CoRh in R-3m by r2SCAN (remark: doubtful: it includes the strain energy of another functional's geometry) => ΔHf 0.03 eV per atom
ordered Hf0.5Ti0.5O2 in P2/c by LDA (remark: doubtful: it includes the strain energy of another functional's geometry) => ΔHf -3.59 eV per atom; vs lab value: HfTiO4 (orthorhombic alpha-PbO2 type, disordered, Pbcn): formation enthalpy -2034 kJ/mol (powder, 298 K, oxide-melt solution calorimetry with tabulated oxide enthalpies)
Lu2FeCo3 in P63/mmc by PBE => ΔHf -0.26 eV per atom
AuFeOS in Cmme by LDA (remark: doubtful: it includes the strain energy of another functional's geometry) => ΔHf -0.32 eV per atom
low cristobalite (silicon dioxide) by revPBE+D3(BJ) (remark: doubtful: it includes the strain energy of another functional's geometry) => ΔHf -2.71 eV per atom; vs lab value: formation enthalpy -909.5 kJ/mol (α-cristobalite, 298 K)
KO6YZr2 in P4/mmm by PBEsol => ΔHf -3.19 eV per atom
AlAu2GaSSe3 in P3m1 by PET-OMat-S (machine-learned potential) (remark: doubtful: it includes the strain energy of another functional's geometry) => ΔHf -0.20 eV per atom
HfSnS4 in C2/c by PET-OMAD-S (machine-learned potential) => ΔHf -0.86 eV per atom
S4Se2VW2, 2D form by PBEsol => ΔHf -0.81 eV per atom
IrNi3Si2 in P-3m1 by LDA (remark: doubtful: it includes the strain energy of another functional's geometry) => ΔHf -0.54 eV per atom
Se5Sn3TaTe3 in Pm by revTPSS (remark: doubtful: it includes the strain energy of another functional's geometry) => ΔHf -0.23 eV per atom
CrSe6W in P4/mmm by PBEsol => ΔHf 0.27 eV per atom
W3Mo5N8 in Pm by r²SCAN+SOC (remark: doubtful: it includes the strain energy of another functional's geometry) => ΔHf -0.40 eV per atom
Al2Co5Pt in R-3m by PET-OMat-S (machine-learned potential) => ΔHf -0.25 eV per atom
BiPd2Sb in P-6m2 by SevenNet-0 (machine-learned potential) => ΔHf -0.38 eV per atom
CIn2NTi4 in P-3m1 by PBEsol => ΔHf -1.00 eV per atom
Y2O3 in P42/mcm by PBEsol => ΔHf -3.37 eV per atom; vs lab value: Y2O3 (Ia-3): formation enthalpy -1905.3 kJ/mol (298 K)
ordered Cs0.2K0.8 in C2/m by PBE => ΔHf 0.01 eV per atom
Sc7BN8 in Cmmm by LDA => ΔHf -1.79 eV per atom
Cd8SSe4Te3 in P3m1 by PET-OMat-S (machine-learned potential) => ΔHf -0.54 eV per atom
BiFInN in P3m1 by r²SCAN+D4 (remark: doubtful: it includes the strain energy of another functional's geometry) => ΔHf -0.83 eV per atom
AsClGeYb in R3m by rev-vdW-DF2 => ΔHf -1.25 eV per atom
Ta2Nb3As5 in R-3m by WC (remark: doubtful: it includes the strain energy of another functional's geometry) => ΔHf -0.17 eV per atom
TiTa2NbO8 in Cmm2 by LAK (remark: doubtful: it includes the strain energy of another functional's geometry) => ΔHf -3.08 eV per atom